Computed values

Sc4HfN3 (P63/mmc, hexagonal) by DFT (r2SCAN) → volume 14.4 Å³ per atom
Ti8O15 (C2/m, monoclinic) by DFT (PBEsol) → volume 11.1 Å³ per atom; vs measured: Ti8O15 (P-1): volume = 10.51 Å³/atom (diffraction)
LiHg2AlO4 (Pc) by DFT (r2SCAN) → volume 13.8 Å³ per atom
La6Cu16InAl6 (Fm-3m, cubic) by DFT (r2SCAN) → volume 17.8 Å³ per atom
potassium tungstate (C2/m, monoclinic) by DFT (r2SCAN) → volume 18.3 Å³ per atom; vs measured: volume = 18.36 Å³/atom (diffraction)
Ce2Ta2C3 (R-3m, rhombohedral) by DFT (r2SCAN) → volume 15.4 Å³ per atom
SrTm2Se4 (Pnma, orthorhombic) by r2SCAN+rVV10 → volume 26.6 Å³ per atom
SrTe2O7 (P212121, orthorhombic) by r2SCANh → volume 14.7 Å³ per atom
PdF2 (Pa-3) by r2SCAN0 → volume 12.5 Å³ per atom; vs measured: PdF2 (P42/mnm): volume = 13.64 Å³/atom (diffraction)
CuGa3As2Se2 (P-4m2, tetragonal) by DFT (r2SCAN) → volume 22.3 Å³ per atom
Ba4LaIn2HfO10 (P4/mmm, tetragonal), NM calculation by DFT (r2SCAN) → volume 16.8 Å³ per atom
Mg3Se2S (I-4m2, tetragonal) by r2SCAN+rVV10 → volume 24.8 Å³ per atom